Calculated properties

| Formula | Symmetry | System | Method | Remark | Calculated lowest direct band-gap energy E_dir [eV] | lab value |
|---|---|---|---|---|---|---|
| MgGa2SiAs4 | #121 | - | HSE06 | - | 1.579 | - |
| Tl2ZrF6 | #164 | - | GW (G₀W₀@PBEsol) | - | 7.607 | - |
| Cu2HgGeSe2Te2 | Fmm2 | - | HSE12 | doubtful | 0.574 | - |
| (100)-oriented ScBiS3 surface | #11 | 6.1 Å film | HSE06 | - | 2.530 | - |
| MgHg3S3Se | R3m | (11-20) surface, 8.3 Å film | PBEsol | - | 1.069 | - |
| MgBi2O6 | P42/mnm | (001) surface, 14.7 Å film | HISS+SOC | - | 2.554 | MgBi2O6 (P42/mnm): optical gap 1.8 eV (at an unstated temperature, on a degenerate n-type polycrystal) |
| (100)-oriented Li2SrGeS4 surface | #121 | 16.3 Å film | r²SCAN | - | 2.600 | bulk Li2SrGeS4 (tetragonal, I-42m): band gap 3.75 eV |
| ordered Cd0.4Hg0.4Zn0.2Te | #119 | - | HSEsol | - | 0.721 | - |
| (010)-oriented TlHfS2F surface | #11 | 12.7 Å film | HISS+SOC | - | 2.559 | - |
| ordered Hf0.6Ti0.4S2 | #12 | sheet, 1 layer | HISS | - | 1.780 | - |
| Sr2MgS3 | #164 | - | HISS | - | 4.657 | - |
| (11-20)-oriented ordered Hg0.2Zn0.8S0.2Te0.8 surface | #160 | 8.5 Å film | HISS+SOC | - | 2.373 | - |
| (110)-oriented Ba3ZnN2O surface | #123 | 11.5 Å film | HSE06 | - | 1.340 | - |
| (010)-oriented IrPTe surface | #29 | 6.1 Å film | evGW0@r2SCAN | - | 1.796 | - |
| YAgS2 | #12 | - | HSE06 | - | 3.048 | - |
| Rb2Se5 | C2/m | (010) surface, 17.0 Å film | HSE06 | - | 1.579 | - |
| (110)-oriented Rb3TaSe2Po2 surface | #42 | 12.7 Å film | r²SCAN | - | 1.857 | - |
| Y3ScC2Se2 | #156 | - | HSE06 | - | 1.066 | - |
| BiSb3Te6 | - | (010) film, about 8 Å thick (on the ordered crystal's own axes) | TASK | doubtful | 1.030 | - |
| (110)-oriented Tl2TiCl2Br4 surface | #12 | 11.5 Å film | HSE06 | - | 2.905 | - |
| (010)-oriented ordered In0.8Ga0.2P0.8Sb0.2 surface | #44 | 8.4 Å film | PBEsol | - | 0.533 | - |
| Al2B4N5P | #146 | sheet, 1 layer | HSE06+D3 | - | 2.897 | - |
| 1T-HfS2 | - | - | r2SCAN+D3(BJ) | - | 2.222 | - |
| Li9BiSb2 | #71 | - | LDA | - | 0.732 | - |